Calculated properties

Q: What does HSE06 give for ordered Ga0.75Al0.25P0.25Sb0.75 (Pmm2)?
A: The speed of sound (longitudinal, polycrystalline) is 4.756 km/s, the S-wave velocity of the polycrystalline material is 2.776 km/s and the Debye temperature from elastic constants is 306.9 K.

Task: estimate the WC result for BaVZnF6 (P312).
Answer: volume per atom 15.8 Å³ per atom

Q: What does HSE06 give for RuPt4 (R-3m) (remark: without LO-TO splitting)?
A: The top zone-centre optical mode is 231 cm⁻¹.

Task: estimate the r2SCAN result for ordered Na3GaAs1.5P0.5 (Cm).
Answer: minimum optical phonon frequency ω_min at the Γ point (imaginary modes negative) 43.51 cm⁻¹, ⟨ε∞⟩ 7.271 and n∞ (orientational average) 2.696

Q: What does r2SCAN give for hexagonal Ni3Sn?
A: The volume per atom is 12.5 Å³ per atom.
In the lab, it shows a volume of 12.89 Å³/atom (diffraction).

Q: What does r2SCAN give for GdAuF6 (R-3) (remark: doubtful: it relaxed to a cell whose proportions differ from the given one's by over 8%)?
A: The theoretical band gap is 1.31 eV.

Q: What does rev-vdW-DF2 give for CdLa2 (Cmcm)?
A: The theoretical band gap is 0.00 eV.

Q: What does PBEsol give for MgInBr2Cl (P4/mmm) (+2% uniaxial strain along [110])?
A: The volume per atom is 27.1 Å³ per atom.

Q: What does evGW@r2SCAN give for ordered Mg0.25Cd0.5Hg0.25Se0.25Te0.75 (Cm)?
A: The theoretical minimum vertical band gap is 1.454 eV.

Q: What does PBEsol give for KIBr2 (R-3m) (remark: doubtful: two programs disagree under PBEsol)?
A: The minimum optical phonon frequency ω_min at the Γ point (imaginary modes negative) is 30.54 cm⁻¹.

Task: estimate the MACE-MPA-0 (machine-learned potential) result for Sc2GeSe (P6_3/mmc) (at the lattice parameters of Sc2GeTe).
Answer: minimum optical phonon frequency ω_min at the Γ point (imaginary modes negative) 58.31 cm⁻¹

Task: estimate the HSE12 result for Cu2ZnZrSe4 (I-42m) (shear strain of +4.5% between the [001] and [100] directions).
Answer: theoretical minimum vertical band gap 2.183 eV

Task: estimate the r2SCAN result for ZnPtAs (F-43m) (at the lattice parameters of MgPtAs).
Answer: average nearest-neighbor distance 2.624 Å and Zn-site bond length averaged over the 4 nearest neighbours 2.624 Å

Q: What does r2SCAN+rVV10 give for Mn7S3Te4 (Imm2) (remark: not the ground state)?
A: The net spin moment is 2.50 μB per atom.

Q: What does r2SCAN give for CaO2 (C2/c)?
A: The volume per atom is 12.3 Å³ per atom.

Task: estimate the HSE06 result for IrPt4 (I4/m).
Answer: volume per atom 14.9 Å³ per atom

Task: estimate the AM05 result for Co2HfSi2 (I4/mmm).
Answer: formation energy per atom -0.86 eV atom⁻¹

Task: estimate the r2SCAN result for Bi6O8S (R-3).
Answer: compression modulus 18 GPa

Q: What does PBEsol give for In4NP3 (R3m) (+2% (0001) biaxial strain) (remark: without LO-TO splitting)?
A: The top zone-centre optical mode is 488 cm⁻¹.

Task: estimate the LDA result for InBNP (Pmc2_1).
Answer: density of states within about 0.2 eV of the Fermi energy 0.099 states/eV per atom

Q: What does PET-OMat-S (machine-learned potential) give for PdNi2Al (P4/mmm) (under 5 GPa pressure) (remark: without LO-TO splitting)?
A: The top zone-centre optical mode is 319 cm⁻¹.

Task: estimate the PET-MAD-S 1.6 (machine-learned potential) result for ordered Sr0.5Ca0.5YAu2Zn2 (C2/m).
Answer: Hill shear modulus 23.65 GPa, VRH Young's modulus 62.51 GPa, maximum zone-centre vibrational frequency of the computational cell 181.2 cm⁻¹, energy relative to the composition-weighted average of SrYAu2Zn2 and CaYAu2Zn2 in their P-3m1 forms 6.055 meV/atom, polycrystalline Poisson's ratio ν (Hill average) 0.322 and speed of sound (longitudinal, polycrystalline) 3.248 km/s

Q: What does HSE06 give for Pt2CuAl (I4/mmm) (remark: doubtful: it includes the strain energy of another functional's geometry)?
A: The relative energy vs. the P4/mmm polymorph is -19.33 meV/atom.

Task: estimate the PET-OMat-S+D3(BJ) (machine-learned potential) result for NiO2 (P6_3mc) (+1.5% (0001) biaxial strain).
Answer: minimum optical phonon frequency ω_min at the Γ point (imaginary modes negative) 45.01 cm⁻¹